Sr3BiBr3 [Pm-3m] / r²SCAN / formation energy from the elements -2.05 eV per atom
Ni2In [Fd-3m] / HSE12s / mean atomic volume 13.5 A^3/atom [experiment: Ni2In (P63/mmc): volume 12.97 Å³/atom (diffraction)]
AgCuGa2Se4 [I-42m] / GGA-PBEsol / mean atomic volume 22.9 A^3/atom
Gd2BiO2 [I4/mmm], +1% uniaxial strain along [001] / HSE12 / magnetization M 2.81 μ_B/atom
CaPtMnSi2 [I-4m2] / MACE-MPA-0 (machine-learned potential) (remark: without LO-TO splitting) / highest optical phonon frequency at Γ 310 cm^-1
NbTaCN [P31m] / HSE / calculated E_gap 0.00 eV
In2Au3Sb5 [R3m] / HSE / mean atomic volume 31.3 A^3/atom
Sr2ZrO4 [Pbam] / PET-MAD-S 1.6+D3(BJ) (machine-learned potential) / mean atomic volume 14.8 A^3/atom
Ru3Al5 [P-6m2] / BEEF-vdW / mean atomic volume 14.8 A^3/atom
Rb2NaLi3H6 [C2] / GGA-PBEsol / mean atomic volume 14.1 A^3/atom
MnP-type VS / PET-OMAD-S (machine-learned potential) / min. optical phonon freq. at Γ (imag. as negative) 147.6 cm^-1
RbCd2BO3BrCl [R3] / HSE / hole conductivity effective mass (directional harmonic mean) 2.136 m0 / ΔH_mix relative to RbCd2BO3Br2 (R32) and RbCd2BO3Cl2 (R32) -0.190 meV per atom
Al3PSb2 [I-4m2], -0.5% biaxial strain in the (110) plane / r2SCANh / calculated E_gap 1.61 eV
HfTiC [Pmn2_1] / BEEF-vdW / D(E) averaged from about 0.2 eV below to about 0.2 eV above EF 0.650 states/eV per atom
YNi2In4 [I4/mmm] / SevenNet-l3i5 (machine-learned potential) (remark: without LO-TO splitting) / highest optical phonon frequency at Γ 181 cm^-1
VZnBr4 [C2/m] / rVV10 (remark: not the ground state) / formation energy from the elements -1.09 eV per atom
C54 TiGe2, +1% biaxial strain in the (001) plane / optB86b-vdW / D(E) averaged from about 0.2 eV below to about 0.2 eV above EF 0.372 states/eV per atom / E_strained − E_unstrained 2.122 meV per atom / direction-averaged in-plane stress σip (positive for tension) 2.185 GPa
Pb3As4 [P-43m] / GGA-PBEsol / min. optical phonon freq. at Γ (imag. as negative) 38.45 cm^-1
Cd3Hg2STe4 [R3m] / PET-OMAD-S+D3(BJ) (machine-learned potential) / elastic constant C44 10.55 GPa / VRH Poisson's ratio 0.383 / polycrystalline longitudinal sound velocity 3.074 km/s / transverse elastic wave velocity in the polycrystal 1.340 km/s / θD^el 143.1 K
ordered ZnS0.6Te0.4 [C2], -1.5% uniaxial strain along [010] / DSH / calculated E_gap 2.91 eV
Ba2In2AgAuSe2Te4 [Amm2] / GGA-PBEsol / mean atomic volume 28.3 A^3/atom
Pd3O8 [R-3], on the lattice of Ni3O8 / r²SCAN / average nearest-neighbor distance 1.627 Å / mean bond length between the Pd site and its 6 nearest neighbours 1.995 Å
CrGaV2O8 [C2/m] / r²SCAN / magnetization M 0.25 μ_B/atom
HgF2 [Pnma] / PET-OMAD-S+D3(BJ) (machine-learned potential) / min. optical phonon freq. at Γ (imag. as negative) 38.74 cm^-1
LaPbSbO6 [P312] / PET-MAD-S 1.6 (machine-learned potential) / arithmetic mean of the Voigt and Reuss shear moduli 50.90 GPa / Young's modulus (Voigt–Reuss–Hill average) 134.4 GPa / elastic constant C11 232.1 GPa / elastic constant C12 125.7 GPa / elastic constant C13 84.58 GPa / elastic constant C33 136.2 GPa
Ta9Sn2Pb [C2/m], -3.6% biaxial strain in the (100) plane / r²SCAN / mean atomic volume 18.6 A^3/atom
PtZr2S3Se3 [P3m1] / GLLB-SC / hole conductivity effective mass (directional harmonic mean) 1.044 m0
Al5PAs2Sb2 [Imm2] / GGA-PBEsol / mean atomic volume 24.7 A^3/atom
Nb2Cr3Mo [R-3m], -1% biaxial strain in the (0001) plane / GGA-PBEsol / min. optical phonon freq. at Γ (imag. as negative) 157.0 cm^-1
Mg2CdZnSe4 [P-4m2], +2% biaxial strain in the (110) plane, other dimensions held / r²SCAN / calculated E_gap 2.02 eV
CdZn3S3Se [R3m], on the lattice of MgZn3S3Se / GGA-PBEsol (remark: without LO-TO splitting) / highest optical phonon frequency at Γ 347 cm^-1
GaTe [R-3m], +0.75% uniaxial strain along [11-20] / r2SCAN+D3(BJ) / min. optical phonon freq. at Γ (imag. as negative) 48.49 cm^-1